Simulation summary

Calculations on N₂O (Pnma) (+3.38% [001]/[100] shear strain) with LDA yield a calculated E_gap of 5.80 eV.
With PBEsol, we obtain for AlGa₂Mn₅ (I4/mmm) (remark: not the ground state) a calculated E_gap of 0.00 eV.
With HSE06, we obtain for Ga₆InAs₃Sb₄ (R3m) a calculated E_gap of 0.00 eV.
Calculations on GeSi₅ (P2/c) with TPSSh yield a calculated E_gap of 1.05 eV.
With PBEsol, we obtain for YPd6Sb (P4/mmm) (+2.4% uniaxial strain along [001], other dimensions held) a calculated E_gap of 0.00 eV.
Calculations on XeCl₂ (I4/mmm) with r2SCANh yield a calculated E_gap of 4.30 eV.
With r2SCAN+D3(BJ), we obtain for Sn₃TiSSe₇ (P3m1) (+1.5% (0001) biaxial strain, out-of-plane dimension fixed) a calculated E_gap of 0.40 eV.
With r2SCAN0, we obtain for Bi₂AgLiSe₄ (P2/m) a calculated E_gap of 1.62 eV.
Calculations on Ni6InGaN (I-4m2) with PBEsol yield a calculated E_gap of 0.00 eV.
With HSE06, we obtain for Ba₅Sb₂OTe (P4/mmm) a calculated E_gap of 1.10 eV.
Calculations on UPt2 (Cmcm) with PBEsol+SOC (remark: doubtful) yield a calculated E_gap of 0.00 eV. As measured, UPt2 (phase not stated) has a band gap of 0 eV (a metal, no gap).
Calculations on ScCa₂O₃F (P4/nmm) with DD-r2SCANH yield a calculated E_gap of 6.56 eV.
Calculations on half-Heusler PbPdZr with QSGW yield a calculated E_gap of 0.60 eV.
Calculations on In₂PSb (P4̄m2) (at 3 GPa) with HSE06 yield a calculated E_gap of 0.00 eV.
With HSE06, we obtain for CrGa₂TeO₈ (Cmmm) ((001)-plane biaxial strain: -1.2%) a calculated E_gap of 2.15 eV.
Calculations on CdSiAs₂ (Amm2) with r²SCAN yield a calculated E_gap of 0.00 eV. In experiments on CdSiAs2 (I-42d), the band gap is 1.6 eV.